Simulation summary

1. YGaInN3 (#156), on the lattice of YScInN3: GGA-PBE calculated smallest direct gap 1.098 eV
2. ordered Ge0.5Sn0.5O2 (#65): HSE calculated smallest direct gap 2.451 eV
3. GaAl3B2P6 (Cm), -3% biaxial strain in the (100) plane: HSE06@PBE calculated smallest direct gap 1.331 eV
4. Hf2N2O (#12): GGA-PBEsol calculated smallest direct gap 2.212 eV
5. hexagonal YAlO3: GGA-PBE calculated smallest direct gap 3.898 eV
6. ordered Sn0.75Si0.25O2 (#47), -2% biaxial strain in the (010) plane: GGA-PBE calculated smallest direct gap 1.220 eV
7. orthorhombic Ba2SiO4 (Pnma): HSE06@PBE calculated smallest direct gap 6.606 eV
8. KLaHfTiO6 (F-43m), at 2 GPa: HSE03 calculated smallest direct gap 3.609 eV
9. Al2Ga2P3As (Pm), -1.6% uniaxial strain along [100]: GGA-PBE calculated smallest direct gap 1.356 eV
10. YSc2Al3N6 (#8): GGA-PBE calculated smallest direct gap 1.215 eV
11. K3TaNb2O9 (#123): r²SCAN calculated smallest direct gap 2.458 eV
12. SrPbSn2O6 (P4/mmm): HSE06@PBE calculated smallest direct gap 3.631 eV
13. BiSbSeTe2 (#8): HSE06@PBE calculated smallest direct gap 0.536 eV
14. half-Heusler ZrNiSn (F-43m), +1% biaxial strain in the (001) plane: AM05 calculated smallest direct gap 0.848 eV [measured: unstrained ZrNiSn (half-Heusler, F-43m): smallest direct gap 1.0 eV (single crystal, optical reflectivity with Kramers-Kronig analysis)]
15. cubic perovskite PbSnO3 (Pm-3m): HSE calculated smallest direct gap 4.164 eV [measured: PbSnO3 (Fd-3m): band gap 2.8 eV (powder, UV-vis diffuse reflectance)]
16. K3RbSeTe4 (#44), -1% biaxial strain in the (001) plane: HSE calculated smallest direct gap 1.176 eV
17. HSnPO3, two-dimensional (2D) nanosheet, +0.75% uniaxial strain in its plane, at right angles to a shortest lattice vector: HSE06@PBE calculated smallest direct gap 5.339 eV
18. ordered Si0.5Sn0.5 (#186): HSE06@PBE calculated smallest direct gap 0.689 eV
19. cristobalite-like BPO4: GW (G₀W₀@PBE) calculated smallest direct gap 10.85 eV
20. SnSi5 (#11), -1% biaxial strain in the (001) plane: HSE03 calculated smallest direct gap 0.602 eV
21. ordered Ga0.5Al0.5As0.5Sb0.5 (#25), -1% biaxial strain in the (001) plane: HSE06@PBE calculated smallest direct gap 0.825 eV
22. CuPt-type In0.5Ga0.5As: r2SCANh calculated smallest direct gap 0.307 eV [measured: In0.5Ga0.5As (alloy, F-43m): band gap 0.81 eV]
23. MgSnGe2N4 (#8), at 5 GPa: mBJ calculated smallest direct gap 2.175 eV
24. ordered CsPbCl1.5Br1.5 (#99): vdW-DF-cx calculated smallest direct gap 1.960 eV [measured: CsPbCl1.5Br1.5 (alloy, Pnma): band gap 2.6 eV (diffuse reflectance)]